Calculated properties

Compound	Space group	Case	Theory	Remark	Result	lab value
LaHfC	Pmmn	-	optB88-vdW	-	density of states within about 0.2 eV of the Fermi level 0.922 states/eV per atom	-
FeB	Cmcm	+1.2% biaxial strain in the (001) plane	DFT-PBEsol	-	density of states within about 0.2 eV of the Fermi level 0.786 states/eV per atom; mean Fermi velocity 2.652 10⁵ m/s; spin polarisation near the Fermi level -48.43 %; largest spin moment on one atom 1.263 μB; energy relative to the unstrained cell 2.461 meV/atom; mean in-plane stress, positive in tension 4.023 GPa	unstrained FeB (Pnma): ordered moment = 1.1 μB (for Fe, 4 K, magnetisation)
NbMoCu	P4/nmm	-	DFT-PBEsol	-	density of states within about 0.2 eV of the Fermi level 0.820 states/eV per atom; shear modulus (Hill average) 60.72 GPa; Young's modulus (Hill average) 166.3 GPa; elastic constant C11 270.5 GPa; elastic constant C12 195.0 GPa; elastic constant C13 167.8 GPa	-
WNbCSi	Pmm2, orthorhombic	with the lattice vectors of WMoCSi	DFT-PBEsol	-	density of states within about 0.2 eV of the Fermi level 0.593 states/eV per atom; mean Fermi velocity 3.603 10⁵ m/s; Drude plasma energy (mean over directions) 4.690 eV; resistivity times mean free path, ρλ (mean over directions) 10.37 10⁻¹⁶ Ω m²	-
C15 NbCr₂	Fd3̄m, cubic	-2.4% [110] uniaxial strain	DFT-HSE06	-	density of states within about 0.2 eV of the Fermi level 0.574 states/eV per atom; energy relative to the unstrained cell 4.423 meV/atom; uniaxial stress, positive in tension -3.917 GPa	-
Sn₂PbSi	R3m, rhombohedral	with the lattice vectors of Sn₂GeSi	optB86b-vdW	-	density of states within about 0.2 eV of the Fermi level 0.200 states/eV per atom	-
MoRuCu	I4mm	-	DFT-PBEsol	-	density of states within about 0.2 eV of the Fermi level 0.901 states/eV per atom; mean Fermi velocity 2.542 10⁵ m/s; Drude plasma energy (mean over directions) 3.780 eV; Drude plasma energy (in the basal plane) 3.958 eV; Drude plasma energy (along c) 3.396 eV; resistivity times mean free path, ρλ (mean over directions) 10.84 10⁻¹⁶ Ω m²	-
rutile tantalum(IV) oxide	P4₂/mnm, tetragonal	-	DFT-HSE06	-	density of states within about 0.2 eV of the Fermi level 0.274 states/eV per atom	-
PbO₂ (plumbic oxide)	I4₁/amd, tetragonal	under biaxial strain of +3% in the (100) plane, other dimensions fixed	DFT (LDA)	-	density of states within about 0.2 eV of the Fermi level 0.561 states/eV per atom; energy relative to the unstrained cell 21.34 meV/atom; mean in-plane stress, positive in tension 6.912 GPa	-
TaAu5	C2/m	-	optB86b-vdW	-	density of states within about 0.2 eV of the Fermi level 0.398 states/eV per atom	-
ZrCu5	P6/mmm	-	DFT-HSE06	-	density of states within about 0.2 eV of the Fermi level 0.641 states/eV per atom	-
CdAl₂	Fm3̄m, cubic	-	LDA (VWN)	-	density of states within about 0.2 eV of the Fermi level 0.335 states/eV per atom; mean Fermi velocity 10.75 10⁵ m/s	-
CdGaSn₂	P4/mmm, tetragonal	with the lattice vectors of InGaSn₂	DFT-HSE06	doubtful	density of states within about 0.2 eV of the Fermi level 0.427 states/eV per atom; mean Fermi velocity 10.66 10⁵ m/s	-
Fe₂Ni₂Al	R3̄m, rhombohedral	-	optB86b-vdW	-	density of states within about 0.2 eV of the Fermi level 1.050 states/eV per atom; spin polarisation near the Fermi level -55.45 %; largest spin moment on one atom 2.364 μB	-
Mg₂ScCu	I4/mmm, tetragonal	-	r²SCAN+SOC	-	density of states within about 0.2 eV of the Fermi level 0.668 states/eV per atom	-
Sr₂Pt₂In	Immm, orthorhombic	-	WC	-	density of states within about 0.2 eV of the Fermi level 0.541 states/eV per atom	-